Task: estimate the PBEsol result for α-silicon nitride (P31c, no. 159).
Answer: theoretical minimum vertical band gap 4.614 eV
In experiments on Si3N4 (P31c), the optical gap is 5.6 eV (powder, diffuse reflectance edge).

Task: estimate the HSE06@PBE result for an isolated sheet of ZrPtSe2Te2 (+3% biaxial strain in its plane).
Answer: theoretical minimum vertical band gap 1.232 eV

Q: What does HSE06@PBE give for Ba2LaAg5O6 (C2/m, no. 12)?
A: The theoretical minimum vertical band gap is 2.337 eV.

Task: estimate the PBEsol+D3 result for LiF (Fm-3m) (-1% uniaxial strain along [001]).
Answer: theoretical minimum vertical band gap 9.283 eV
Measurements on unstrained LiF (Fm-3m) find a band gap of 14.2 eV.

Task: estimate the HSE06@PBE result for ordered AlSb0.25As0.5P0.25 (P-42m, no. 111).
Answer: theoretical minimum vertical band gap 1.245 eV

Task: estimate the GW (G₀W₀@PBE) result for ordered GaSe0.5S0.5 (P-3m1, no. 164).
Answer: theoretical minimum vertical band gap 2.210 eV

Q: What does GLLB-SC give for 6H-silicon carbide (P6_3mc, no. 186) (+4.5% biaxial strain in the (0001) plane, other dimensions held)?
A: The theoretical minimum vertical band gap is 4.292 eV.
Experiment gives unstrained SiC (cubic, F-43m) a smallest direct gap of 6.0 eV (300 K).

Task: estimate the GLLB-SC result for ordered Hf0.25Ti0.75O2 (Cmmm, no. 65) (+3% biaxial strain in the (100) plane, other dimensions held).
Answer: theoretical minimum vertical band gap 3.939 eV

Task: estimate the PBE result for germanium nitride (P31c, no. 159) (-0.8% biaxial strain in the (0001) plane).
Answer: theoretical minimum vertical band gap 2.200 eV

Q: What does HSE06@PBE give for Si2GeO6 (C2) (+1.5% biaxial strain in the (001) plane)?
A: The theoretical minimum vertical band gap is 6.614 eV.

Task: estimate the HSE06@PBE result for SrPb2Zr2Nb2O12 (R-3m).
Answer: theoretical minimum vertical band gap 4.122 eV

Q: What does r2SCAN give for Al3PAsSb (Imm2, no. 44)?
A: The theoretical minimum vertical band gap is 1.577 eV.

Q: What does PBE give for Al6As5Sb (P3m1, no. 156)?
A: The theoretical minimum vertical band gap is 0.648 eV.

Q: What does GW (G₀W₀@PBE) give for ordered MgS0.5Te0.5 (P3m1, no. 156)?
A: The theoretical minimum vertical band gap is 2.877 eV.

Q: What does PBE0@PBE give for GeBi2Sb2S7 (P3m1, no. 156)?
A: The theoretical minimum vertical band gap is 1.440 eV.

Q: What does PBE give for CsCl-type rubidium fluoride?
A: The theoretical minimum vertical band gap is 5.900 eV.
In experiments on RbF (Fm-3m), the band gap is 10.0 eV (approximate value).